First-principles data

1. MnRhNiGa (F-43m): DFT-PBEsol net magnetic moment μ 1.10 Bohr magnetons per atom
2. (100) LaCo2AsN surface (#63), slab thickness = 3.7 Å: hybrid DFT (HSE06) net magnetic moment μ 0.86 Bohr magnetons per atom
3. In2AuCoSb2, (11-20)-oriented film, thickness: approx. 9 Å, indexing: ordered cell, substitution: Ag for outermost In: hybrid DFT (HSE06) net magnetic moment μ 0.29 Bohr magnetons per atom
4. CoCuCrS4 (#16): optPBE-vdW net magnetic moment μ 0.28 Bohr magnetons per atom
5. inverse Heusler Mn2CoSi: DFT-PBEsol net magnetic moment μ 0.75 Bohr magnetons per atom
6. RhCo2 (P4/nmm), (100) surface, 10.3 Å film: DFT (r2SCAN) net magnetic moment μ 1.52 Bohr magnetons per atom
7. BaRuO3 (#74): DFT-PBEsol (remark: doubtful) net magnetic moment μ 0.32 Bohr magnetons per atom [measured: BaRuO3 (3C cubic perovskite, Pm-3m): saturation moment per atom = 0.16 μB]
8. (111) K2VBr6 surface (#225), slab thickness = 17.6 Å: hybrid DFT (HSE06) net magnetic moment μ 0.11 Bohr magnetons per atom
9. (11-20) La2FeCoO6 surface (#148), slab thickness = 8.2 Å: DFT (r2SCAN) net magnetic moment μ 0.63 Bohr magnetons per atom
10. PdNi4 (#139): DFT (r2SCAN) net magnetic moment μ 0.67 Bohr magnetons per atom
11. (100) RbK2OsO4 surface (#119), slab thickness = 9.5 Å: DFT-PBEsol net magnetic moment μ 0.12 Bohr magnetons per atom
12. NpB12 (#225): DFT-PBEsol (remark: doubtful) net magnetic moment μ 0.24 Bohr magnetons per atom
13. (10-10) Li3SmBi2 surface (#164), slab thickness = 4.1 Å: DFT-PBEsol net magnetic moment μ 0.91 Bohr magnetons per atom
14. NiV2Se4, (010)-oriented film, ~8 Å thick, outermost Se replaced by Te: DFT-PBEsol net magnetic moment μ 0.17 Bohr magnetons per atom
15. (010) Co2Pt2Cu surface (#44), slab thickness = 7.2 Å: hybrid DFT (HSE06) net magnetic moment μ 0.97 Bohr magnetons per atom
16. Fe3Si (#194): HSEsol net magnetic moment μ 1.91 Bohr magnetons per atom [measured: Fe3Si (D0_3 (AlFe3 type), Fm-3m): saturation moment per atom = 1.21 μB (6.5 K)]
17. Ca2FeN2 (#12): DFT (r2SCAN) (remark: not the ground state) net magnetic moment μ 0.41 Bohr magnetons per atom
18. (11-20) NbCrGaC surface (#186), slab thickness = 7.5 Å: DFT (r2SCAN) net magnetic moment μ 0.54 Bohr magnetons per atom
19. Ni2Pt2Ag5 (#71): hybrid DFT (HSE06) net magnetic moment μ 0.30 Bohr magnetons per atom
20. (100) FeCo3 surface (#139), slab thickness = 5.2 Å: DFT-PBEsol net magnetic moment μ 2.02 Bohr magnetons per atom
21. IrCoCuAl, (110) film, about 8 Å thick: DFT-PBEsol net magnetic moment μ 0.36 Bohr magnetons per atom
22. Cs2NaTiCl6, (110)-oriented film, ~11 Å thick, outermost Cl replaced by Br: DFT-PBEsol net magnetic moment μ 0.10 Bohr magnetons per atom
23. (110) CoPtNi2Al2 surface (#99), slab thickness = 8.0 Å: hybrid DFT (HSE06) net magnetic moment μ 0.33 Bohr magnetons per atom
24. MnRuCoGa (F-43m), (110) surface, 4.1 Å film: hybrid DFT (HSE06) net magnetic moment μ 1.87 Bohr magnetons per atom
25. (010) RuNiCu surface (#44), slab thickness = 3.6 Å: DFT-PBEsol net magnetic moment μ 0.49 Bohr magnetons per atom
26. (110) Eu2RuH6 surface (#225), slab thickness = 10.4 Å: hybrid DFT (HSE06) net magnetic moment μ 1.56 Bohr magnetons per atom
27. LaCoSb2 (P4/nmm): HISS net magnetic moment μ 0.50 Bohr magnetons per atom
28. MgMoF6 (#12): HLE16 net magnetic moment μ 0.25 Bohr magnetons per atom
29. (110) Mn5FeCo4 surface (#123), slab thickness = 7.9 Å: DFT (r2SCAN) net magnetic moment μ 2.70 Bohr magnetons per atom
30. GdTlTe2 (#166): DFT (r2SCAN) net magnetic moment μ 1.75 Bohr magnetons per atom
31. Mg2MnSe3 (Imm2), (100) surface, 8.4 Å film: hybrid DFT (HSE06) (remark: not the ground state) net magnetic moment μ 0.83 Bohr magnetons per atom
32. Fe4Pt5Ni4 (#87): DFT-PBEsol net magnetic moment μ 1.21 Bohr magnetons per atom